First-principles data

Q: What does DFT (r2SCAN) give for orthorhombic SnMoGe2 in Pmc21?
A: The calculated band gap is 0.00 eV.

As measured, CaWO4 (I41/a) has a shear modulus of 37.4 GPa (scheelite, single crystal, 298 K, isotropic average), a Young's modulus of 96 GPa, a C11 of 146 GPa (tetragonal, single crystal, 298 K), a C12 of 65.9 GPa (4.2 K, ultrasound velocities) and a C13 of 50.4 GPa (single crystal, 293 K).
Task: estimate the DFT-PBEsol result for scheelite-type CaWO4.
Answer: shear modulus (Hill average) 28.36 GPa, Young's modulus (Hill average) 76.24 GPa, elastic constant C11 142.0 GPa, elastic constant C12 70.47 GPa and elastic constant C13 45.95 GPa

Q: What does mBEEF give for monoclinic TlInCl6 in C2?
A: The electron effective mass is 1.08 m_e.

Q: What does AM05 give for trigonal CrV2MoN4 in P-3m1 (P-3m1 ordering, 18% unlike pairs)?
A: The calculated band gap is 0.00 eV.